| Formula | Symmetry | System | Theory | Remark | Result | expt. |
|---|---|---|---|---|---|---|
| ordered Mg0.5Zn0.5O | P3m1 | N substituting for O (next to 3 Mg and 1 Zn), 1 in every 18 substituted | r2SCAN | - | theoretical largest spacing between adjacent energy levels near the Fermi level 1.140 eV; theoretical energy separation between the highest filled and lowest empty states 0.913 eV | Mg0.5Zn0.5O (alloy, P63mc): band gap = 4.5 eV (film) |
| ordered AlAs0.5P0.5 | P3m1 | neutral antisite P on the As sublattice (site 2 of 3), periodic cell with 48 atoms | LDA | - | average displacement of first-nearest-neighbor atoms away from the defect site -0.055 Å; maximum atomic displacement in the host lattice 0.064 Å | - |
| ZnSnO3 | R32 | - | PBE | - | theoretical largest spacing between adjacent energy levels near the Fermi level 0.982 eV; theoretical energy separation between the highest filled and lowest empty states 0.982 eV | ZnSnO3 (phase not stated): band gap = 3.5 eV (1e+20 carriers per cm³) |
| gamma-P3N5(100) | Imm2 | 5.2 Å slab | WC | - | theoretical electronic band gap 0.00 eV | P3N5 (amorphous): optical gap = 5.1 eV (film, approximate value) |
| AgCd2CCl | Pm | - | PBE | - | unit cell dimension a 4.426 Å; cell length b 4.638 Å; c 4.638 Å | - |
| ordered GeSe0.5Te0.5 | P21/m | - | HSE06@PBE | - | theoretical smallest direct gap 0.494 eV | - |
| rock-salt TiN(110) | Fm-3m | 5.9 Å slab | PBE | - | DOS at EF 0.465 states/eV per atom | - |
| ZrTa2C3(001) | Immm | 19.3 Å slab | SevenNet-l3i5 (machine-learned potential) | - | surface energy σ 2.95 J/m^2 | - |
| SnSiO4 | P21 | (100) surface, 9.3 Å film | PBE+D3(BJ) | doubtful: it includes the strain energy of another functional's geometry | surface energy σ 0.44 J/m^2 | - |
| Zr4C3N | R-3m | Hf substituting for Zr (next to 6 C), 25% Hf-doped | PBE | - | average DOS within approximately ±0.4 eV of the Fermi level 0.172 states/eV per atom | - |
| GaGeTe | R-3m | neutral antisite Te on the Ge sublattice, 24-atom simulation cell, with respect to the elemental phases | PBE+D3 | doubtful: it includes the strain energy of another functional's geometry | defect formation enthalpy ΔHf 1.39 eV | - |
| ordered Ga0.4Al0.6(010) | Immm | 10.3 Å slab | LDA | - | average DOS within approximately ±0.2 eV of the Fermi level 0.452 states/eV per atom | - |
| InGa2P3(11-20) | P3m1 | 3.9 Å slab | PBE+D3(BJ) | doubtful: it includes the strain energy of another functional's geometry | surface energy σ 0.77 J/m^2 | - |
| BiSbSe2Te | R3m | sheet, 3 monolayers | HSE06@PBE | - | theoretical electronic band gap 0.85 eV | bulk BiSbSe2Te (tetradymite solid solution, R-3m): band gap = 0.3 eV (77 K, scanning tunneling spectroscopy) |
| Co(001) | Fm-3m | 6.9 Å slab | WC | doubtful: it includes the strain energy of another functional's geometry | surface energy σ 2.93 J/m^2 | Co (Fm-3m): mean surface energy = 2.282 J/m² (high temperature, near melting point) |
| TaW2SnSe3S5 | P3m1 | neutral Se vacancy (next to 3 Ta), 48-atom simulation cell, with respect to the elemental phases | LDA | doubtful: it includes the strain energy of another functional's geometry | defect formation enthalpy ΔHf 2.38 eV | - |